First-principles data

Task: estimate the r2SCAN+rVV10 result for BiCuHgS₃ (#7).
Answer: calculated direct gap E_g^dir 0.51 eV

Task: estimate the HSE result for Cs₂VOF₅ (#107).
Answer: calculated direct gap E_g^dir 4.95 eV

Task: estimate the HSE result for Pb₄OSe₃ (#129).
Answer: calculated direct gap E_g^dir 0.94 eV

Q: What does HSE give for Zn₄TeS₃ (#215)?
A: The calculated direct gap E_g^dir is 2.29 eV.

Task: estimate the HSE result for Zr₂N₂IBr (#25).
Answer: calculated direct gap E_g^dir 2.32 eV

When K2Ti4O9 (C2/m) is measured, the band gap is 3.54 eV (optical absorption edge).
Task: estimate the HSE result for potassium tetratitanate (K₂Ti₄O₉) (#12).
Answer: calculated direct gap E_g^dir 4.89 eV

Measurements on PbO (P4/nmm) find a smallest direct gap of 2.84 eV (300 K, optical absorption).
Task: estimate the HSE result for beta-PbO (Pbcm).
Answer: calculated direct gap E_g^dir 3.26 eV

Q: What does r²SCAN give for Na₃LuF₆ (#2)?
A: The calculated direct gap E_g^dir is 7.03 eV.

Q: What does HSE give for NaMgBi (#129)?
A: The calculated direct gap E_g^dir is 0.74 eV.

Task: estimate the HSE result for CsScI₄ (#88).
Answer: calculated direct gap E_g^dir 3.99 eV

Q: What does r²SCAN give for NaLi₂H₃ (#71)?
A: The calculated direct gap E_g^dir is 3.95 eV.

Q: What does HSE give for aluminum tribromide (AlBr₃) (#44)?
A: The calculated direct gap E_g^dir is 4.36 eV.